Calculated properties

Within PET-MAD-S 1.6 (machine-learned potential), rock-salt LaSe in Fm-3m is found to have a shear modulus (Hill average) of 33.09 GPa, a Young's modulus (Hill average) of 86.81 GPa, an elastic constant C11 of 174.7 GPa, an elastic constant C12 of 27.95 GPa, an elastic constant C44 of 18.13 GPa and a Poisson's ratio (Hill average) of 0.312.
cubic AlF3 in Pm-3m, no. 221 was studied in GW (G0W0@PBEsol), where its calculated band gap equals 12.5 eV. Experimentally, AlF3 (R-3c) has a band gap of 11.0 eV (approximate value).
purple plague (Al2Au) (at 1.5 GPa) was studied in PBE, where its calculated band gap equals 0.0 eV. As measured, Al2Au (Fm-3m) at ambient pressure has a band gap of 0 eV (a metal, no gap).
Within AM05, hexagonal Al5Nb in P6322, no. 182 (+1.6% uniaxial strain along [0001]) (remark: doubtful: the average over energy may be far from the value at the Fermi level itself, and can even change the other way) is found to have a density of states within about 0.4 eV of the Fermi level of 0.504 states/eV per atom.
monoclinic F6SnZn in Pm, no. 6 (-3% biaxial strain in the (100) plane) was studied in PET-OMAD-S (machine-learned potential), where its volume equals 12 Å³ per atom. Measurements on unstrained F6SnZn (R-3) find a volume of 13.55 Å³/atom (diffraction).
trigonal Al2AsN in P3m1, no. 156 was studied in MACE-MPA-0 (machine-learned potential), where its volume equals 16 Å³ per atom.
Al2PAs in R3m was studied in PBE, where its hole mass (harmonic mean over directions) equals 0.285 m_e.
Within SevenNet-l3i5 (machine-learned potential), Ta2O5 in Cmmm (+1.6% uniaxial strain along [010]) is found to have a volume of 14 Å³ per atom. As measured, unstrained Ta2O5 (Pmmm) has a volume of 12.73 Å³/atom (diffraction).
Within PBEsol, triclinic AlInN10Sc8 in P-1, no. 2 is found to have a calculated band gap of 0.5 eV.
Within PBE, tetragonal O6PbSn2Sr in I-42m, no. 121 (remark: doubtful) is found to have a hole mass (harmonic mean over directions) of 1.508 m_e.
Within r²SCAN, orthorhombic CdHgTe3Zn in Imm2, no. 44 is found to have a hole mass (harmonic mean over directions) of 0.134 m_e.
Within PBE, an ultrathin sheet of AgI2In (+1.6% uniaxial strain along a shortest lattice vector) is found to have an energy relative to the unstrained cell of 0.404 meV/atom and a uniaxial stress, positive in tension of 0.201 N/m.
Within PBE, rhombohedral BNb2O in R-3m, no. 166 is found to have a density of 7.382 g/cm³, a mean distance to the nearest neighbour of 2.247 Å, a lattice constant a of 3.198 Å, a lattice constant c of 16.20 Å and a mean distance from the B site to its 6 nearest neighbours of 2.203 Å.
trigonal Ge2Sn in P-3m1, no. 164 was studied in LDA, where its density of states within about 0.2 eV of the Fermi level equals 0.067 states/eV per atom.
Within PBEsol, monoclinic CrNaO2 in C2/m, no. 12 (at 4 GPa) is found to have a volume of 10 Å³ per atom.
orthorhombic Cu5Mg3 in C222, no. 21 was studied in PBEsol, where its longest distance from Mg to its first shell of neighbours equals 2.810 Å.